Computed values

LuTe in P-6m2 was studied in r²SCAN+rVV10, where its density equals 9.23 g/cm3, its energy of cohesion equals 4.87 eV atom⁻¹ and its N(E_F) equals 0.37 per eV per atom.
Li2SrTe2 in P-3m1 was studied in HSE06, where its V/N equals 28.7 Å³ per atom.
Within r²SCAN, P2Pd in R-3 is found to have a density of 5.08 g/cm3 and an energy of cohesion of 3.86 eV atom⁻¹. As measured, P2Pd (monoclinic, C2/c) has a density of 5.631 g/cm³ (single crystal, X-ray density, single-crystal X-ray diffraction).
Within r²SCAN, CsNa(N3)2 in R-3m is found to have a magnetic moment per atom of 0.00 Bohr magnetons per atom.
C10H8 in P21/c was studied in r²SCAN+rVV10, averaged at 300 K, where its mean hole effective mass m_h* equals 3.57 m0.
Al3C3Sc in P6_3/mmc was studied in r²SCAN, where its V/N equals 11.6 Å³ per atom. Experimentally, it has a volume of 11.68 Å³/atom (diffraction).
Within at 0 K, r²SCAN, BaI2O6 in R3 is found to have a largest linear electro-optic coefficient at constant strain of 9.84 pm/V, a maximum n³r (clamped) of 59.1 pm/V and a maximum clamped electro-optic figure of merit n³r/ε (ε along the field) of 6.46 pm/V.
Cu2ZnSnS4 in Pmn21 was studied in r²SCAN, where its κ_L (avg., isotopically pure, 300 K, r2SCAN-BTE) equals 8.94 W/mK and its 4ph scattering rate Γ_4ph normalised by the total rate for heat-carrying modes at 300 K (BTE with r2SCAN force constants) equals 17 %.
Within r²SCAN, of the electrons alone, at long wavelengths, Ba2O3 in P4mm is found to have an index of refraction (n) of 1.887 and a birefringence of 0.066.
Within r²SCAN, BiLiS2 in Fd-3m is found to have a density of 5.38 g/cm3, a ΔE vs. competing phases of -4 meV atom⁻¹ and an energy of cohesion of 3.29 eV atom⁻¹.
Within r²SCAN+rVV10, averaged at 300 K, C2N2S2Sn in P-1 is found to have a mean hole effective mass m_h* of 1.08 m0.
BiCY2 in P6_3/mmc was studied in r²SCAN, where its calculated bandgap energy equals 0.00 eV.
Within PBEsol, Sc3Zr in P6_3/mmc is found to have a density of 4.06 g/cm3 and a N(E_F) of 1.96 per eV per atom.
AgKSe in P6_3/mmc was studied in HSE06, where its calculated min. direct gap equals 1.13 eV.
Within r²SCAN, F7KRb2Zn2 in I4/mmm is found to have an ε_inf of 2.25.
BaTlInGa2 in I-4m2 was studied in PBEsol, where its density equals 7.66 g/cm3 and its N(E_F) equals 0.20 per eV per atom.
Within r²SCAN+rVV10, averaged at 300 K, KCaICl2 in Cmcm is found to have a mean hole effective mass m_h* of 1.02 m0.
ordered Hg2AsI0.5Cl0.5 in Pmma was studied in r²SCAN+D4, where its formation energy equals -0.25 eV atom⁻¹.
Within r²SCAN, β-NaFeO2-type GaLiS2 is found to have a density of 2.91 g/cm3, a ΔE vs. competing phases of -103 meV atom⁻¹ and an energy of cohesion of 3.77 eV atom⁻¹. In the lab, it shows a density of 2.94 g/cm³ (calculated X-ray density).
K2O4U in I4/mmm was studied in r²SCAN+rVV10, where its density equals 5.15 g/cm3, its ΔE vs. competing phases equals -62 meV atom⁻¹ and its energy of cohesion equals 5.62 eV atom⁻¹.
Within r²SCAN, ordered SbOBr0.5Cl0.5 in Pm is found to have a V/N of 25.2 Å³ per atom.
Within r²SCAN+rVV10, 2H β-GaSe is found to have an ε(0) of 8.9. In the lab, GaSe (P63/mmc) shows a static permittivity of 10.6 (hexagonal, in the basal plane).
Within r²SCAN, PdS2Sr in P4/mbm is found to have a magnetic moment per atom of 0.00 Bohr magnetons per atom.
MgSr in Pm-3m was studied in r²SCAN, where its magnetic moment per atom equals 0.00 Bohr magnetons per atom.